Calculated properties

Within DFT-PBE, the (11-20) face of C1 N1 Nb1 Ti1 (space group No. 160) (7.7 Å thick film) is found to have a mean density of states in a window of roughly ±0.2 eV centred on EF of 0.478 states/eV per atom.
The (001) surface of Au3Cd2 (space group C2/m) (14.2 Å film) was studied in revPBE, where its mean density of states in a window of roughly ±0.2 eV centred on EF equals 0.254 states/eV per atom.
Within rSCAN, In2S3 (space group R-3c) is found to have a calculated Eg (direct) of 1.370 eV. Measurements on In2S3 (β, tetragonal, spinel type, I41/amd) find a smallest direct gap of 2.03 eV.
Within DFT-PBE, the (110) face of Co1 Mn1 Pd2 (space group No. 47) (6.7 Å thick film) is found to have a ⟨dNN⟩ of 2.611 angstrom, a film thickness (nucleus to nucleus) of 4.653 angstrom and a minimum nearest-neighbour distance of 2.570 angstrom.
Within DFT-PBEsol, a neutral N vacancy (site 1 of 3) in Ta2Mo2CN3 (space group P3m1) (32-atom cell, from the pure elements) is found to have an energy of formation of 2.78 eV.
Li_Ni in Ni1 O1 (space group No. 225) (x_Li = 25%) was studied in DFT (LDA) (remark: not the ground state), where its mean density of states in a window of roughly ±0.4 eV centred on EF equals 0.762 states/eV per atom, its net μ_spin per cell equals 0.000 μ_B and its maximum spin magnetic moment on a single atom equals 0.000 μ_B.
Within DFT-PBEsol, C3 Ta4 (space group No. 160) is found to have a unit-cell parameter a of 3.103 angstrom and a cell parameter along the c axis of 30.48 angstrom.
In_Sb (q = 0) (site 4 of 4) in ordered In0.75Ga0.25Sb (space group No. 160) (vs. pure elements, 32 atoms/cell) was studied in MACE-MPA-0 (machine-learned potential), where its energy of formation equals 0.87 eV.
The (11-20) face of B1 Ga1 N1 P1 (space group No. 160) (4.8 Å thick film) was studied in DFT-PBE, where its CBM depth below vacuum equals 4.76 eV.
The (11-20) face of C1 N1 Ti2 (space group No. 166) (6.1 Å thick film) was studied in DFT-PBE, where its work function Φ equals 3.68 eV.
Within PET-OMAD-S (machine-learned potential), Bi_As (7-fold site) in As2 Zr1 (space group No. 62) (on 1 of 16 sublattice sites) is found to have a substitution energy of 1.24 eV.
Within DFT-PBEsol, the (10-10) surface of IrCo3Ni2 (space group P-3m1) (8.8 Å film) is found to have a mean density of states in a window of roughly ±0.2 eV centred on EF of 1.279 states/eV per atom, a degree of spin polarisation around EF of -53.88 % and a maximum spin magnetic moment on a single atom of 1.880 μ_B.
Sb_Si (next to 3 Ge and 1 Si) in ordered Si0.625Ge0.375 (space group No. 215) (x_Sb = 5%) was studied in DFT-PBEsol, where its unit-cell parameter a equals 5.539 angstrom, its average distance from the dopant site to its 4 nearest neighbors equals 2.615 angstrom and its ΔV_atom/V_atom equals 1.546 %.
Within DFT-PBE, the (001) face of MoAlB MAB phase (space group No. 63) (7.7 Å thick film) is found to have a work function Φ of 4.40 eV.
Al2 As2 B1 Ga1 Sb2 (space group No. 8) was studied in DFT (LDA) (remark: doubtful: the gap is so narrow that the bands may be inverted), where its directionally averaged hole effective mass (harmonic mean) equals 0.127 m_e.
V_Si (q = 0) in Ge2 N4 Si1 (space group No. 122) (vs. pure elements, 28 atoms/cell) was studied in DFT-PBEsol, where its energy of formation equals 10.76 eV.
The (010) surface of PbCd4S5 (space group C2/m) (7.8 Å film) was studied in MACE-MPA-0 (machine-learned potential), where its specific surface energy equals 0.34 J/m2.
V_Zn (q = 0) in La1 Th3 Zn2 (space group No. 42) (vs. pure elements, 24 atoms/cell) was studied in AM05 (remark: doubtful: it includes the strain energy of another functional's geometry), where its energy of formation equals 1.42 eV.
The (11-20) surface of Cd2HgSeTe2 (space group P3m1) (9.0 Å film) was studied in DFT-PBEsol, where its calculated Eg (direct) equals 1.023 eV.
Within DFT-r2SCAN, the (010) surface of NbW2Mo (space group Cmm2) (4.5 Å film) (remark: doubtful: it includes the strain energy of another functional's geometry) is found to have a specific surface energy of 3.02 J/m2.
Within DFT (LDA), a 2D slab of CdI2-type MgI2 (1 layer thick) is found to have an ionization potential of 6.61 eV.
Within DFT-r2SCAN, Br_S (site 1 of 2) in H1 Li1 S1 (space group No. 26) (on 1 of 8 sublattice sites) is found to have a net μ_spin per cell of 1 μ_B and a maximum spin magnetic moment on a single atom of 0.345 μ_B.
Within optB86b-vdW, the (001) face of C54 TiSi2 (space group No. 70) (8.4 Å thick film) is found to have a work function Φ of 3.90 eV. In experiments on TiSi2 (Fddd), the work function is 3.95 eV.
Within DFT-HSE06, the (11-20) face of Pb1 Se3 Sn2 (space group No. 164) (4.2 Å thick film) is found to have a calculated VBM–CBM gap of 1.76 eV.
C3 Ge1 Si4 (space group No. 215) was studied in DFT-PBE, where its Voigt–Reuss–Hill shear modulus equals 109.5 GPa, its aggregate Young's modulus Y (VRH) equals 265.1 GPa, its alloy formation enthalpy from the F-43m parent compounds SiGe and SiC equals 403.1 meV per atom, its νH equals 0.211, its HV (empirical estimate) equals 16.53 GPa and its vL (polycrystal) equals 9.150 km s⁻¹.
Within DFT-PBEsol, the (11-20) face of Cu6 Zn1 (space group No. 166) (3.8 Å thick film) is found to have a specific surface energy of 1.77 J/m2.
Within DFT-PBEsol, fcc Ir is found to have a volume of 14.1 A^3/atom. As measured, Ir (Fm-3m) has a volume of 14.15 Å³/atom (diffraction).
Within HSE06@PBE, the (100) face of Al1 Bi1 O3 (space group No. 12) (11.8 Å thick film) is found to have a CBM depth below vacuum of 3.24 eV.
W_Te (q = 0) (site 4 of 4) in Mo1 Se4 Te4 W3 (space group No. 6) (vs. pure elements, 24 atoms/cell) was studied in DFT-PBEsol (remark: doubtful: it includes the strain energy of another functional's geometry), where its energy of formation equals 4.02 eV.
A (11-20)-oriented slab of Hf1 Sn1 (thickness: approx. 8 Å) was studied in DFT-PBEsol, where its work function Φ equals 3.74 eV.
Si_C (q = 0) (next to 1 Si and 3 Ta) in C2 Si1 Ta1 (space group No. 186) (vs. pure elements, 32 atoms/cell) was studied in DFT-PBEsol, where its energy of formation equals 2.41 eV.
Within DFT (LDA), Sn_Se (q = 0) (site 2 of 3) in Hf1 S1 Se3 Sn1 (space group No. 156) (24 atoms/cell) is found to have a net μ_spin per cell of 0.000 μ_B and a maximum spin magnetic moment on a single atom of 0.000 μ_B.